Ge2SSe3 in C2, +2.4% biaxial strain in the (001) plane by DFT (PBEsol) => strain energy 3.327 meV per atom, avg. in-plane stress (+ = tension) 0.887 GPa
tetragonal Al6MoTi in No. 123, -2.4% biaxial strain in the (001) plane by EAM (force field) => cell volume per atom 16.8 Å³/atom
orthorhombic Co3Cu3La2 in No. 47 by PET-OMat-S (machine-learned potential) => formation energy per atom 0.21 eV atom⁻¹
monoclinic As2In4PSb in No. 8, -0.75% biaxial strain in the (001) plane by HSE03 (remark: doubtful: the step to a band edge, which was taken from another method's bands, may not hold here) => calculated band gap Eg 0.00 eV
monoclinic Al2GaInN4 in No. 6, +1.5% uniaxial strain along [100] by DFT (PBEsol) => strain energy 2.440 meV per atom, stress along the uniaxial loading direction (positive for tension) 4.530 GPa
wurtzite CdTe, +1% biaxial strain in the (0001) plane by Stillinger-Weber (force field) (remark: without LO-TO splitting) => highest optical phonon frequency at Γ 202 cm-1; vs experiment: unstrained CdTe (F-43m): highest zone-centre phonon = 141 cm⁻¹ (Raman scattering)
h-BN in No. 194, -2.4% biaxial strain in the (0001) plane by rev-vdW-DF2 => lattice constant a 2.450 Å, c lattice constant 6.519 Å, theoretical density 2.433 g/cc, average nearest-neighbor distance 1.414 Å, smallest first-neighbour distance of nitrogen 1.414 Å, longest N bond length in the first coordination shell 1.414 Å; vs experiment: unstrained BN (hexagonal (h-BN), P63/mmc): density = 2.18 g/cm³; unstrained BN (hexagonal, P63/mmc): a = 2.507 Å
tetragonal CuFe2O6Sr3 in No. 123 by DFT (PBEsol) => lattice constant a 3.874 Å, c lattice constant 10.29 Å, theoretical density 5.740 g/cc, average nearest-neighbor distance 2.093 Å
MnP-type NiSi by r2SCAN meta-GGA => density of states N(E) averaged over approximately EF ± 0.2 eV 0.258 states/eV per atom
trigonal C4GeSi3 in No. 156 by PBEsol+SOC (remark: doubtful: it includes the strain energy of another functional's geometry) => formation energy per atom -0.09 eV atom⁻¹
monoclinic Cu4O8SiSn in No. 10, +3% biaxial strain in the (001) plane, other dimensions held by DFT (PBE) (remark: doubtful: the average over energy may be far from the value at the Fermi level itself, and can even change the other way) => density of states N(E) averaged over approximately EF ± 0.4 eV 0.576 states/eV per atom
cubic AuO2 in No. 227 by MACE-MPA-0 (machine-learned potential) => cell volume per atom 16.3 Å³/atom
N-melilite La2N4O3Si3 by r2SCAN meta-GGA => formation energy per atom -2.32 eV atom⁻¹
Cd3Zn3S5Se in Cm by HSE06@PBE => calculated band gap Eg 2.31 eV
filled skutterudite LaOs4Sb12 by DFT (PBE) => theoretical density 9.360 g/cc, average nearest-neighbor distance 2.704 Å, lattice constant a 9.427 Å, mean distance between the antimony site and the 4 closest atoms 2.823 Å; vs experiment: a = 9.308 Å
ScSb3Se3Te3 in R3m by SevenNet-0+D3(BJ) (machine-learned potential) => cell volume per atom 28.1 Å³/atom